Simulation summary

PET-OMat-S (machine-learned potential) predicts that cadmium diarsenide (space group Pna2<sub>1</sub>) has a mean atomic volume of 29 Å³ per atom.
GGA-PBEsol gives Au<sub>7</sub>Cu (space group C2/m) (biaxial ε<sub>∥</sub> = +1%, (100) plane) a mean atomic volume of 17 Å³ per atom.
GGA-PBEsol gives δ-WN (space group P-6m2) a mean atomic volume of 10 Å³ per atom. In the lab, WN (P-6m2) shows a volume of 10.23 Å³/atom (diffraction).
GGA-PBEsol gives Ti<sub>2</sub>PdZn (space group P4/mmm) (biaxial ε<sub>∥</sub> = -1%, (001) plane) a mean atomic volume of 15 Å³ per atom.
GGA-PBEsol predicts that Cr<sub>3</sub>Ga (space group Pm-3n) has a mean atomic volume of 12 Å³ per atom. Experimentally, it has a volume of 12.58 Å³/atom (diffraction).
GGA-PBE gives CoNiAl<sub>5</sub> (space group Cm) a mean atomic volume of 14 Å³ per atom.
PBEsol+D3(BJ) predicts that NaTl-type LiGa has a mean atomic volume of 14 Å³ per atom. In the lab, it shows a volume of 14.54 Å³/atom (diffraction).
GGA-PBE gives MgCd<sub>2</sub>ZnTe<sub>4</sub> (space group I-4) a mean atomic volume of 34 Å³ per atom.
GGA-PBEsol predicts that Co<sub>3</sub>Ni<sub>3</sub>PdZn (space group P4mm) (biaxial ε<sub>∥</sub> = -1.5%, (110) plane) has a mean atomic volume of 11 Å³ per atom.
PBE+D3(BJ) predicts that W2S3Se (space group P-3m1) (P-3m1 order with 20% unlike pairs) has a mean atomic volume of 18 Å³ per atom.
Vashishta (force field) predicts that SiO2 (space group P6222) (-1% uniaxial strain along [11-20]) has a mean atomic volume of 13 Å³ per atom. Experiment gives unstrained SiO2 (P6222) a volume of 13.23 Å³/atom (diffraction).
RPBE predicts that Sr₂LaRuO₆ (space group R3̄) (remark: not the ground state) has a mean atomic volume of 15 Å³ per atom.
LDA predicts that TiNb7N8 (space group P2/m) has a mean atomic volume of 10 Å³ per atom.
GGA-PBE predicts that WMoO<sub>5</sub> (space group Amm2) (biaxial ε<sub>∥</sub> = -1%, (100) plane) has a mean atomic volume of 13 Å³ per atom.
SevenNet-0+D3(BJ) (machine-learned potential) predicts that CsKCl<sub>2</sub> (space group R-3m) has a mean atomic volume of 36 Å³ per atom.
GGA-PBEsol gives AgCu<sub>3</sub>O<sub>2</sub> (space group R-3m) a mean atomic volume of 14 Å³ per atom.
MACE-MPA-0 (machine-learned potential) predicts that Ag<sub>2</sub>TaNbO<sub>6</sub> (space group R3) has a mean atomic volume of 13 Å³ per atom.
r²SCAN gives PbSi4CGe4 (space group R3m) a mean atomic volume of 21 Å³ per atom.
GGA-PBEsol predicts that Pb<sub>3</sub>C<sub>2</sub>Ge (space group I-4m2) has a mean atomic volume of 23 Å³ per atom.
GFN1-xTB (tight binding) predicts that GeSi<sub>2</sub> (space group P-3m1) (biaxial ε<sub>∥</sub> = -2.4%, (0001) plane) has a mean atomic volume of 22 Å³ per atom.
SevenNet-l3i5+D3(BJ) (machine-learned potential) gives NaLiAl<sub>2</sub>O<sub>4</sub> (space group C2/m) a mean atomic volume of 9 Å³ per atom.
GFN1-xTB (tight binding) predicts that Pb<sub>4</sub>SnTe<sub>5</sub> (space group C2/m) (biaxial ε<sub>∥</sub> = -0.5%, (100) plane) has a mean atomic volume of 29 Å³ per atom.
MS2 gives Sn3Ge5 (space group P3m1) a mean atomic volume of 27 Å³ per atom.
LDA gives YAH (yttrium monoaluminate) a mean atomic volume of 11 Å³ per atom. As measured, it has a volume of 12.34 Å³/atom (diffraction).
MACE-MPA-0 (machine-learned potential) gives Pb2ZrTiO6 (space group Pmm2) (+1% biaxial strain in the (010) plane) (remark: doubtful: it relaxed to a cell whose proportions differ from the given one's by over 8%) a mean atomic volume of 15 Å³ per atom.
PET-MAD-S 1.6 (machine-learned potential) predicts that Au<sub>3</sub>In<sub>3</sub>N<sub>2</sub>Sb<sub>2</sub> (space group P4mm) has a mean atomic volume of 21 Å³ per atom.
GFN1-xTB (tight binding) predicts that W<sub>6</sub>ZnSiSe<sub>6</sub> (space group P-6) has a mean atomic volume of 20 Å³ per atom.
vdW-DF-C09 gives Ru2CoPtSi8 (space group R3m) a mean atomic volume of 15 Å³ per atom.
GGA-PBEsol predicts that HfSn<sub>3</sub>O<sub>8</sub> (space group C222) has a mean atomic volume of 14 Å³ per atom.
revPBE gives B2 iron monoaluminide a mean atomic volume of 12 Å³ per atom. Measurements on it find a volume of 12.32 Å³/atom (diffraction).
GGA-PBEsol predicts that Sc<sub>2</sub>InAl<sub>3</sub>Mg<sub>3</sub>O<sub>12</sub> (space group Cm) has a mean atomic volume of 11 Å³ per atom.
GGA-PBEsol gives Mo2CSi (space group R-3m) a mean atomic volume of 13 Å³ per atom.